## rhombohedral WLi2O4 (space group R-3)
rev-vdW-DF2 results
cell parameter a: 14.415 angstrom
c lattice constant: 9.619 angstrom
observed: a = 14.361, c = 9.602 Å (diffraction)

## orthorhombic VAgK2S4 (space group Fddd)
revPBE+D3 results
cell parameter a: 5.731 angstrom
lattice constant b: 12.643 angstrom
c lattice constant: 21.719 angstrom
observed: a = 5.807, b = 12.939, c = 22.296 Å (diffraction, on the paper's own axes)

## Ga2SnGeS6 (space group Fdd2)
AM05 results
cell parameter a: 7.221 angstrom
lattice constant b: 45.090 angstrom
c lattice constant: 11.978 angstrom
observed: a = 7.229, b = 45.366, c = 11.607 Å (298 K, diffraction, on the paper's own axes)

## half-Heusler TiCoSb (space group F-43m)
r2SCAN0 results
cell parameter a: 5.943 angstrom
observed: a = 5.882 Å (half-Heusler, MgAgAs type, ceramic, 300 K, X-ray powder diffraction with Ge standard)

## hübnerite (WMnO4)
r2SCAN+D4 results
cell parameter a: 4.766 angstrom
lattice constant b: 5.735 angstrom
c lattice constant: 4.981 angstrom
beta: 90.91 deg
observed: a = 4.823, b = 5.753, c = 4.992 Å (monoclinic wolframite, 1.5 K, diffraction, on the paper's own axes)

## zircon-type ZrSiO4
HSE06+D3 results
cell parameter a: 6.572 angstrom
c lattice constant: 5.946 angstrom
observed: a = 6.621, c = 5.988 Å (diffraction)

## monoclinic Tl2Te (space group C2/c)
optB86b-vdW results
cell parameter a: 15.841 angstrom
lattice constant b: 9.016 angstrom
c lattice constant: 31.375 angstrom
beta: 100.58 deg

## orthorhombic SnCsI3 (space group Pnma)
DFT (PBEsol) results
remark: it relaxed far from the starting structure
cell parameter a: 8.791 angstrom
lattice constant b: 12.237 angstrom
c lattice constant: 8.363 angstrom
observed: a = 10.35, b = 4.763, c = 17.684 Å (300 K, diffraction, on the paper's own axes)

## Cr3Si-type V3Ge
DFT-LDA results
cell parameter a: 4.659 angstrom
observed: a = 4.763 Å (A15)

## tetragonal AuHf2 (space group I4/mmm)
AM05 results
cell parameter a: 3.204 angstrom
c lattice constant: 11.549 angstrom
observed: a = 3.231, c = 11.606 Å (X-ray powder diffraction)

## orthorhombic Fe4O5 (space group Cmcm)
vdW-DF3-opt2 results
cell parameter a: 2.750 angstrom
lattice constant b: 9.985 angstrom
c lattice constant: 12.618 angstrom
observed: a = 2.892, b = 9.798, c = 12.583 Å (Fe4O5-I, CaFe3O5-type orthorhombic, single crystal, 293 K, single-crystal XRD, on the paper's own axes)

## BaV2O6·H2O (space group P212121)
PBE+U results
cell parameter a: 7.456 angstrom
lattice constant b: 9.089 angstrom
c lattice constant: 10.301 angstrom